Relaxed structures from a DFT study of interstitial W in SnO (P4/nmm)

They can include metastable forms and reference structures, such as a clean host or a free molecule. Learned potentials proposed many of the starting structures, and made any amorphous part.

A periodic cell (O24Sn24W), relaxed in HSE06:
49
Lattice="7.5891 -3.7946 4.7668 3.7946 7.5891 -4.7668 -3.7946 7.5891 4.7668" pbc="T T T"
Sn 2.821 2.802 -1.175
Sn 2.832 6.681 -1.226
Sn 6.682 6.685 -1.151
Sn 2.725 10.504 -1.114
O 2.786 4.711 -0.151
O 4.736 2.784 -0.143
O 6.68 4.709 -0.112
O 4.695 6.663 -0.13
O 2.819 8.581 -0.093
O 2.822 0.933 0.025
O 0.927 2.821 -0.025
O 0.972 14.185 0.046
O 1.034 6.702 0.055
O 1.026 10.485 0.405
Sn 0.953 4.743 1.049
Sn 4.731 4.735 1.033
Sn 8.631 4.769 1.039
Sn 4.775 8.628 1.013
Sn 0.894 0.957 1.096
Sn 4.742 0.974 1.108
Sn 1.214 8.4 1.349
Sn 8.364 1.158 1.364
Sn 1.156 12.513 1.395
Sn 6.694 6.704 2.362
Sn 6.697 -0.945 3.497
Sn 2.843 2.898 3.463
Sn 6.728 3.07 3.645
Sn -0.918 6.641 3.634
Sn 2.89 10.423 3.558
Sn 2.986 6.636 3.73
Sn 6.671 10.242 3.687
O 6.698 -2.903 4.584
O 4.878 -0.89 4.616
O 6.757 1.042 4.569
O 2.883 1.073 4.613
O 0.911 2.936 4.597
O 4.786 2.963 4.592
O 2.859 4.701 4.768
O -0.933 4.808 4.83
O 1.01 6.648 4.772
W 6.659 6.641 4.783
O 2.886 8.553 4.793
O 4.753 10.384 4.751
O 6.717 4.714 5.219
O 4.724 6.584 5.172
O 6.642 8.561 5.247
Sn 4.867 1.024 5.765
Sn 0.983 4.726 5.872
Sn 4.581 4.511 6.074

A periodic cell (O24Sn24W, charge +1, net moment 1 μB), relaxed in DD-RSH-CAM with forces of up to 0.21 eV/Å left:
49
Lattice="7.5891 -3.7946 4.7668 3.7946 7.5891 -4.7668 -3.7946 7.5891 4.7668" pbc="T T T"
Sn 2.63 3.035 -1.356
Sn 2.866 10.43 -1.109
Sn 6.566 6.617 -0.976
Sn 2.839 6.673 -1.049
O 4.713 2.924 -0.396
O 2.789 4.71 -0.053
O 0.933 2.858 -0.032
O 8.555 2.913 -0.017
O 2.86 8.589 0.024
O 0.971 10.465 0.006
O 6.64 4.698 0.139
O 4.658 6.603 0.147
O 8.519 6.587 0.189
O 1.02 6.674 0.169
O 6.555 8.517 0.186
Sn 1.022 0.941 1.028
Sn 4.69 4.623 1.089
Sn 0.932 12.369 1.108
Sn 0.99 4.715 1.194
Sn 0.992 8.601 1.166
Sn 4.698 8.561 1.23
Sn 8.556 4.723 1.259
Sn 4.724 0.929 2.431
Sn -1.133 6.487 3.418
Sn 3.045 6.455 3.408
Sn 3.033 10.702 3.476
Sn 6.616 10.466 3.633
Sn 6.665 6.623 3.682
Sn 6.575 -0.936 3.778
Sn 2.84 2.803 3.778
Sn 6.669 2.881 3.798
O 0.991 6.616 4.362
O -1 8.55 4.391
O 2.906 8.599 4.386
O -0.966 4.792 4.709
O 2.871 4.754 4.705
O -2.859 6.628 4.689
O 4.723 6.629 4.732
W 0.965 8.571 4.666
O 6.6 8.552 4.738
O 6.667 -2.838 4.808
O 0.95 2.899 4.821
O 6.689 0.958 4.948
O 4.732 2.898 4.937
O 6.661 4.805 4.937
Sn 0.944 4.874 5.78
Sn 4.666 8.569 5.774
Sn 4.718 0.936 5.981
Sn 4.707 4.791 5.958
